Formula, Symmetry, Case, Method, Remark, Result, experimental value
bcc calcium metal, -, -, r2SCAN+D3(BJ), -, cell volume per atom 42.5 A^3/atom, "Ca (Fm-3m): volume = 43.63 Å³/atom (299 K, diffraction)"
magnesium zirconium osmium carbide (MgZrOs₂C₄), P4mm, +2% biaxial strain parallel to (110), CHGNet 0.3.0 (machine-learned potential), -, cell volume per atom 12.4 A^3/atom, -
TeMoO6, Pm, -, LDA+U, doubtful: the gap is so narrow that the bands may be crossed or inverted, calculated minimum direct band gap 0.276 eV, -
C1 N5 Nb3 Ru3, P4mm, -, PBEsol, -, calculated energy gap 0.00 eV, -
niobium vanadium nitride (Nb₂VN₃), C2/m, +3% biaxial strain parallel to (001), r2SCAN, -, DOS near EF (about ±0.4 eV) 0.276 states/eV per atom; elastic strain energy 34.18 meV/atom; average in-plane stress (σxx + σyy)/2 (tensile > 0) 17.59 GPa, -
zirconium(IV) telluride, P3̄m1, -, r2SCAN+rVV10, -, cell volume per atom 31.0 A^3/atom, -
platinum lead bismuth antimonide (Pt₄PbBi₂Sb), Pmm2, +1.5% biaxial strain parallel to (001), PBE, -, lattice constant a 4.430 Å; lattice constant b 5.650 Å; unit-cell edge length c 7.438 Å; density ρ 13.62 g/cm^3; average distance from each atom to its closest neighbor 2.831 Å; min. Pb–1NN distance 2.916 Å, -
cubic lanthanum aluminium oxide, -, -, LAK, doubtful, directionally averaged hole effective mass (harmonic mean) 0.928 m_e, -